DFT results

PBEsol predicts that ordered PbZr<sub>0.5</sub>Ti<sub>0.5</sub>O<sub>3</sub> in P4mm (under biaxial strain of +1.2% in the (001) plane) has a V/N of 13.5 A^3/atom.

PET-MAD-S 1.6 (machine-learned potential) gives La<sub>2</sub>AgInSb<sub>4</sub> in P-4m2 (3 GPa) a V/N of 26.6 A^3/atom.

PBEsol predicts that ordered Ta<sub>0.5</sub>Nb<sub>0.5</sub>SF<sub>2</sub> in P4/mmm has a V/N of 19.2 A^3/atom.

PBEsol gives MnRh<sub>2</sub>O<sub>4</sub> in Fd-3m (under biaxial strain of +1.2% in the (001) plane) a V/N of 11.2 A^3/atom.

LDA gives ordered Hg<sub>0.5</sub>Cd<sub>0.5</sub>S<sub>0.5</sub>Te<sub>0.5</sub> in P3m1 a V/N of 28.2 A^3/atom.

SevenNet-l3i5 (machine-learned potential) gives HfMo<sub>4</sub>N<sub>5</sub> in C2/m a V/N of 10.9 A^3/atom.

When unstrained Ba2MnMoO6 (Fm-3m) is measured, the volume is 13.69 Å³/atom (diffraction). MACE-MPA-0+D3(BJ) (machine-learned potential) gives Ba<sub>2</sub>MnMoO<sub>6</sub> in Fm-3m (under biaxial strain of +3% in the (001) plane) a V/N of 14.6 A^3/atom.

r2SCAN gives ordered Hf<sub>0.5</sub>Zr<sub>0.5</sub> in P-6m2 (under biaxial strain of -1% in the (0001) plane) a V/N of 22.6 A^3/atom.

When K2Te (Fm-3m) at ambient pressure is measured, the volume is 46.50 Å³/atom (diffraction). r²SCAN+D3(BJ) gives antifluorite potassium telluride (4 GPa) a V/N of 37.1 A^3/atom.

When BaRuO3 (R-3m) at ambient pressure is measured, the volume is 13.78 Å³/atom (diffraction). PBEsol predicts that cubic perovskite barium ruthenate in Pm-3m (4 GPa) has a V/N of 12.3 A^3/atom.

As measured, VNi2 (Immm) has a volume of 11.57 Å³/atom (diffraction). PBE predicts that Pt2Mo-type VNi<sub>2</sub> in Immm has a V/N of 11.5 A^3/atom.

When unstrained KHg (P-1) is measured, the volume is 36.73 Å³/atom (diffraction). MACE-MPA-0 (machine-learned potential) gives KHg in P-1 (+1.5% biaxial strain in the (001) plane) a V/N of 40.6 A^3/atom.

As measured, ZnTe (P63mc) has a volume of 27.59 Å³/atom (diffraction). PBE gives wurtzite ZnTe in P63mc a V/N of 29.6 A^3/atom.

Experimentally, LaHg (Pm-3m) has a volume of 28.25 Å³/atom (diffraction). PBEsol+SOC gives CsCl-type LaHg in Pm-3m a V/N of 28.1 A^3/atom.

PBEsol predicts that MnNbO<sub>4</sub> in Cmmm (remark: not the ground state) has a V/N of 11.1 A^3/atom.

SevenNet-l3i5 (machine-learned potential) predicts that Cu<sub>2</sub>PN<sub>2</sub>Br in P-6m2 (remark: doubtful: it relaxed to a cell whose proportions differ from the given one's by over 8%) has a V/N of 11.7 A^3/atom.

In the lab, SiO2 (P3221) shows a volume of 12.55 Å³/atom (diffraction). PET-OMat-S (machine-learned potential) predicts that SiO2 in Pna21 has a V/N of 15.5 A^3/atom.

MACE-MPA-0+D3(BJ) (machine-learned potential) predicts that BiSb3Te6 in R3m (+4.5% biaxial strain in the (010) plane) has a V/N of 34.1 A^3/atom.

PET-OMAD-S (machine-learned potential) gives ordered Nb<sub>0.5</sub>Ta<sub>0.5</sub>Mo in P4/mmm a V/N of 16.3 A^3/atom.

PBEsol gives ordered ZnGe<sub>0.5</sub>Si<sub>0.5</sub>N<sub>2</sub> in P2<sub>1</sub> (under biaxial strain of +3% in the (001) plane) a V/N of 11.2 A^3/atom.

rev-vdW-DF2 predicts that SnWS<sub>4</sub> in P2/m has a V/N of 21.0 A^3/atom.

In the lab, unstrained ZnS (F-43m) shows a volume of 19.09 Å³/atom (diffraction). Stillinger-Weber (force field) gives sphalerite (zinc sulfide) (-1.6% [001] uniaxial strain) a V/N of 19.7 A^3/atom.

PBE predicts that Ga<sub>2</sub>AlAs<sub>3</sub> in Cm (-1% [100] uniaxial strain) has a V/N of 23.7 A^3/atom.

PBE predicts that CoCu in P-6m2 has a V/N of 11.4 A^3/atom.

PBE predicts that ordered Ga<sub>0.5</sub>Al<sub>0.5</sub>N in P3m1 (under biaxial strain of +1% in the (0001) plane) has a V/N of 11.4 A^3/atom.

r2SCAN predicts that ZnTiCSe in R3m has a V/N of 17.7 A^3/atom.

CHGNet 0.3.0 (machine-learned potential) gives Co4InTl in P-6m2 (at 4 GPa) a V/N of 14.3 A^3/atom.

MACE-MPA-0 (machine-learned potential) gives Ir3Ga in Pm-3m a V/N of 14.6 A^3/atom.

PET-OMat-S (machine-learned potential) predicts that CuAgBr<sub>2</sub> in R3m (-1% [0001] uniaxial strain) has a V/N of 26.7 A^3/atom.

PET-OMAD-S (machine-learned potential) predicts that HfNbTi<sub>2</sub>Si<sub>4</sub> in Pmmm (2.5 GPa) has a V/N of 15.0 A^3/atom.

r2SCAN predicts that YScGaN3 in P3m1 has a V/N of 11.8 A^3/atom.

r2SCAN predicts that Ta<sub>4</sub>WC<sub>5</sub> in R-3m has a V/N of 11.0 A^3/atom.